DFT results

r2SCAN predicts that orthorhombic ordered Ge0.5Si0.5O2 (space group Cmmm) has a STH binding energy of 0.10 eV and a separation between the STH level and the top of the valence band of 0.98 eV. the study of adsorption in the RPA (on RPBE's orbitals and r²SCAN's structures) predicts that a MoAlB MAB phase(010) slab (sites: 2) has an E_ads^RPA(CO) of -1.55 eV. r2SCAN predicts that the (011) surface of Mn3RuAl4 (space group Pmma) has a surface energy γ of 2.01 J m⁻². DD-RSH-CAM with spin-orbit coupling predicts that ZnGaSbTe (space group R3m) has a calculated energy gap of 1.25 eV. the study of adsorption in HSE06 (starting from r²SCAN's structures) predicts that a rhombohedral Sc-Rh-Zn compound Sc3Rh4Zn(11-20) slab (space group R-3m) has a hybrid-DFT (HSE06) adsorption energy for *O of -1.588 eV. HSE06 predicts that orthorhombic CsLaCdSe3 (cesium lanthanum cadmium selenide) (space group Cmcm) has a calculated direct band gap of 3.04 eV and a calculated band gap with SOC of 2.91 eV. r2SCAN predicts that the (101) surface of LaNiAl6 (space group P4/mmm) (no spin) has a work function of 3.56 eV. r2SCAN gives an interstitial B atom in high-temperature barium metasilicate a relaxation volume of one B interstitial of 25.1 Å^3 and a total magnetic moment of the cell with one extra B atom relative to the pristine cell of 1 μ_B. r²SCAN+rVV10 predicts that Tb5SnTe4 (space group I4/m) (remark: 4f moments left out) has a magnetization M of 0.00 μ_B/atom. PBEsol predicts that Tb16AlP15 (space group Im-3m) (remark: 4f moments left out) has a magnetization M of 0.00 μ_B/atom. the study of doping limits (r²SCAN, against HSE06's band edges) gives rhombohedral SnGe4Te4S (space group R3m) an E_C − E_F at the n-type doping limit of 0.72 eV and a p-type Fermi-level pinning energy above the valence-band maximum of -0.34 eV. r²SCAN+rVV10 gives monoclinic Ba5Bi2O2 (barium bismuth oxide) (space group C2/m) a magnetization M of 0.00 μ_B/atom. r²SCAN+rVV10 predicts that rhombohedral Sb14Te13Se8 (space group R-3) has a calculated direct band gap of 0.17 eV. r2SCAN predicts that monoclinic La-Pt-Zn compound La3Pt4Zn7 (space group C2/m) has a magnetization M of 0.00 μ_B/atom. r2SCAN gives hexagonal Hf-Mn-Ni compound HfMnNi6 (space group P63/mmc) a volume per atom of 11.9 Å³/atom. r2SCAN predicts that monoclinic Cu2GaS3 (copper gallium sulfide) (space group Cc) has a ρ of 4.46 g cm⁻³, a decomposition energy (negative if stable) of -4 meV per atom, a cohesive energy (E_coh) of 3.82 eV/atom and a N(E_F) of 0.50 per eV per atom. r2SCAN predicts that the (11-2) surface of W2N3 (space group Cm) has a surface energy γ of 2.31 J m⁻². r2SCAN gives a cubic perovskite ScRh3B(211) slab a surface energy γ of 2.44 J m⁻². HSE06+D3 predicts that trigonal CaZn2As2 (calcium zinc arsenide) (space group P-3m1) has a magnetization M of 0.00 μ_B/atom. r²SCANh predicts that inverse spinel NFO (space group Imma) has a band gap calculated with the r2SCANh hybrid functional of 1.97 eV and a difference between the direct and fundamental band gaps (r2SCANh) of 0.32 eV. r²SCAN+rVV10 gives monoclinic Pb8Sn7WTe16 (lead tin tungsten telluride) (space group Cm) (remark: the magnetic order is undecided) a magnetization M of 0.12 μ_B/atom. r2SCAN gives orthorhombic Mo-Cr compound Mo3Cr13 (space group Amm2) a ρ of 7.42 g cm⁻³, a decomposition energy (negative if stable) of 85 meV per atom, a cohesive energy (E_coh) of 3.80 eV/atom and a N(E_F) of 0.19 per eV per atom. r2SCAN gives a tetragonal Mg-Ag-Tl compound Mg4Ag3Tl(104) slab (space group P4/mmm) a work function of 3.97 eV. HSE06 predicts that pyrochlore Tb2Zr2O7 (remark: 4f levels left out) has a calculated direct band gap of 4.58 eV and a calculated band gap with SOC of 4.53 eV. HSE06 gives orthorhombic CuTaS3 (copper tantalum sulfide) (space group Pnma) a calculated direct band gap of 1.14 eV. As measured, it has an optical gap of 1.0 eV (roughly, at an unstated temperature, by diffuse reflectance, on a powder). r2SCAN predicts that rock-salt zirconium monosulfide (space group Fm-3m) (without spin polarization) has a volume per atom of 17.8 Å³/atom. In the lab, ZrS (P4/nmm) shows a volume of 19.88 Å³/atom (diffraction). r2SCAN predicts that tetragonal Tc-Pd-Al compound TcPdAl2 (space group P4/mmm) has a bulk modulus B_0 of 193 GPa. r2SCAN predicts that an alpha-molybdenum ditelluride(0001) slab has a surface energy γ of 0.04 J m⁻². r²SCAN+rVV10 predicts that monoclinic Bi3TeSe3 (space group P21/m) has a ρ of 7.29 g cm⁻³, a decomposition energy (negative if stable) of 116 meV per atom, a cohesive energy (E_coh) of 2.87 eV/atom and a N(E_F) of 0.36 per eV per atom. EOM-CCSD gives rhombohedral K4MgF6 (potassium magnesium fluoride) (space group R-3c) a mean F-center absorption energy (EOM-CCSD) of 3.74 eV, a lowest F-center absorption energy (EOM-CCSD) of 3.512 eV and a F-centre absorption band splitting by equation-of-motion CCSD of 0.59 eV. r²SCAN+rVV10 predicts that a monoclinic ScSiTe3(001) slab (space group P21/m) has a work function of 5.14 eV. r²SCAN+rVV10 gives hexagonal Na6ZnS4 (sodium zinc sulfide) (space group P63mc) a magnetization M of 0.00 μ_B/atom.